Simulation summary

Q: What does r2SCAN+rVV10 give for C6H10O5 [C2]?
A: The density of states effective mass for electrons is 15 m0, the CB effective density of states at 300 K is 1.5e+21 cm⁻³, the energy separation to the next conduction band is 0.00 eV, the hole mass is 3.2 m0, the valence-band density-of-states effective mass is 3.3 m0 and the effective density of states at the valence band edge at 300 K is 1.5e+20 cm⁻³.

Q: What does r2SCAN meta-GGA give for Ba3SrTe2O9 [P-3m1]?
A: The αs (opaque sample) is 79 %, the visible transmittance T_vis at a film thickness of 10 nm is 90 %, the energy width ΔE of the hyperbolic window is 0.00 eV and the average imaginary part of the interband relative permittivity (800–2500 nm) is 6.5.

Q: What does r2SCAN meta-GGA give for Y4Co7Sn6 [Im-3m]?
A: The total magnetic moment per atom is 0.00 μB/atom.

Q: What does r2SCAN meta-GGA give for SnRuTe [P21/c]?
A: The average Sn Bader charge is 0.54 e, the average Ru Bader charge is -0.35 e and the average Te Bader charge is -0.19 e.

In the lab, CaCu2Si2 (I4/mmm) shows a volume of 16.32 Å³/atom (diffraction).
Q: What does r2SCAN meta-GGA give for CaCu2Si2 [P4/nmm]?
A: The cell volume per atom is 16.0 Å^3/atom.

Task: estimate the r2SCAN meta-GGA result for Ca2Ag12Al5 [R-3m].
Answer: bulk resistivity times mean free path along the axis where the product is largest 23.4 ×10⁻¹⁶ Ω m²

Task: estimate the r2SCAN meta-GGA result for Zr12Co6In [Im-3].
Answer: average Zr Bader charge 1.03 e, average Co Bader charge -1.75 e and average In Bader charge -1.82 e

Q: What does r2SCAN meta-GGA give for Sr10TiRu4O20 [I4/mmm]?
A: The average Sr Bader charge is 1.60 e, the average Ti Bader charge is 2.32 e, the average Ru Bader charge is 1.83 e and the average O Bader charge is -1.28 e.

Task: estimate the r2SCAN meta-GGA result for BaSr2Ag6 [P6/mmm].
Answer: energy width ΔE of the hyperbolic window 0.00 eV and average imaginary part of the interband relative permittivity (800–2500 nm) 20

Q: What does r2SCAN+U give for In3VO6 [R-3]?
A: The total magnetic moment per atom is 0.20 μB/atom.

Q: What does r2SCAN meta-GGA give for LaScGa2 [Fm-3m]?
A: The reflectance (λ = 450 nm) is 53 %, the reflectance (λ = 550 nm) is 60 %, the reflectance (λ = 633 nm) is 62 % and the reflectance (λ = 650 nm) is 61 %.

Q: What does r2SCAN+rVV10 shifted to the HSE06 gap give for ordered InBr0.8Cl0.2 [R-3m]?
A: The calculated excess of the optical onset over the energy gap is 0.08 eV, the direct absorption onset at α = 10 μm⁻¹ is 2.64 eV, the α_dir(589 nm) is 5.6 per μm and the photovoltaic efficiency limit of a 0.5 μm film from direct optical transitions is 28.2 %.

Q: What does r2SCAN meta-GGA give for MgTa2Pd9 [I4/mmm]?
A: The bare Drude plasma energy is 3.32 eV, the smallest eigenvalue of the unscreened plasma frequency tensor is 2.71 eV, the lowest plasmon energy is 9.29 eV, the αs (opaque sample) is 41 %, the visible transmittance T_vis at a film thickness of 10 nm is 13 % and the energy width ΔE of the hyperbolic window is 0.00 eV.

Q: What does r2SCAN shifted to the HSE06 gap give for Ca3Ga2P4 [C2/c]?
A: The calculated excess of the optical onset over the energy gap is 0.68 eV, the direct absorption onset at α = 10 μm⁻¹ is 2.77 eV, the α_dir(589 nm) is 0.30 per μm and the photovoltaic efficiency limit of a 0.5 μm film from direct optical transitions is 13.1 %.

Q: What does r2SCAN+rVV10 give for RbBi [P21/c]?
A: The calculated lowest direct bandgap is 0.63 eV and the calculated Eg^SOC is 0.43 eV.

Task: estimate the r2SCAN+rVV10 result for KTl2TbCl6 [P21/c].
Answer: K 3p PDOS per atom integrated over occupied states 6.0, centre of gravity of the occupied K 3p states with respect to the top of the valence band -11.57 eV, Tl 6s PDOS per atom integrated over occupied states 2.0, centre of gravity of the occupied Tl 6s states with respect to the top of the valence band -2.69 eV, Tl 6p PDOS per atom integrated over occupied states 0.7 and Tb 5d PDOS per atom integrated over occupied states 1.6